Computed values

Bi2OSe2 [P4/nmm] | PET-OMat-S+D3(BJ) (machine-learned potential) | mean atomic volume 24 Å³ per atom
SnSi3O8 [C2/m] | DFT (LDA) | mean atomic volume 9 Å³ per atom
pyrite-type SnO2 [Pa-3], at 2 GPa | DFT-PBE | mean atomic volume 11 Å³ per atom [measured: SnO2 (P42/mnm) at ambient pressure: volume = 11.92 Å³/atom (diffraction)]
AuLiZn2 [Fm-3m] | DFT-PBE | mean atomic volume 15 Å³ per atom
θ-TaN, under uniaxial strain of +2.4% in the [0001] direction | DFT-PBEsol | mean atomic volume 11 Å³ per atom [measured: unstrained TaN (P-6m2): volume = 10.78 Å³/atom (diffraction)]
SnTiSe4 [P-3m1] | PBE+D3(BJ) | mean atomic volume 23 Å³ per atom
omega-Zr | DFT-PBEsol | mean atomic volume 22 Å³ per atom [measured: Zr (Im-3m): volume = 23.72 Å³/atom (diffraction)]
SrCaHf2O6 [Fm-3m] | DFT-PBEsol | mean atomic volume 14 Å³ per atom
Al3GaO6 [R3] | DFT-PBEsol | mean atomic volume 9 Å³ per atom
clausthalite (PbSe) | DFT (LDA) | mean atomic volume 27 Å³ per atom [measured: volume = 28.71 Å³/atom (diffraction)]
rhombohedral KNbO3 [R3m] | optB88-vdW | mean atomic volume 13 Å³ per atom [measured: KNbO3 (P4mm): volume = 12.98 Å³/atom (diffraction)]
Sn2HfTiO6 [Amm2] | DFT-r2SCAN | mean atomic volume 13 Å³ per atom
La2InAl2Sb [Imm2], (001) in-plane biaxial strain of -1% | PET-OMat-S (machine-learned potential) | mean atomic volume 27 Å³ per atom
K2CuSb [Cmcm], (001) in-plane biaxial strain of +1% | DFT-r2SCAN | mean atomic volume 33 Å³ per atom
L12 Fe3Pt [Pm-3m], pressurized to 3 GPa | RPBE | mean atomic volume 13 Å³ per atom [measured: Fe3Pt (Pm-3m) at ambient pressure: volume = 12.97 Å³/atom (diffraction)]
Al2PAs [R3m], +2.4% biaxial strain in the (0001) plane | PET-MAD-S 1.6 (machine-learned potential) | mean atomic volume 23 Å³ per atom
PtPdSe4 [P2_1/c], (001) in-plane biaxial strain of +0.5% | rev-vdW-DF2 | mean atomic volume 22 Å³ per atom
Li2BaTa2O7 [I4/mmm], under uniaxial strain of -0.75% in the [110] direction | DFT-r2SCAN | mean atomic volume 12 Å³ per atom
Cu2NF [P-4m2], under uniaxial strain of +3.6% in the [110] direction | SevenNet-0 (machine-learned potential) | mean atomic volume 12 Å³ per atom
Ga2AlBAs4 [P3m1], under uniaxial strain of -3% in the [1-100] direction | r²SCAN+D3(BJ) | mean atomic volume 20 Å³ per atom
Ga3AlP3As [Cm], (010) in-plane biaxial strain of +1.5% | MACE-MPA-0 (machine-learned potential) | mean atomic volume 22 Å³ per atom
TiMo3CN3 [P3m1] | DFT-PBE | mean atomic volume 10 Å³ per atom
MnNiAs2 [P-3m1] | MACE-MPA-0 (machine-learned potential) (remark: not the ground state; doubtful: it relaxed to a cell whose proportions differ from the given one's by over 8%) | mean atomic volume 16 Å³ per atom
LaAl2P [P6_222] | DFT-PBE | mean atomic volume 22 Å³ per atom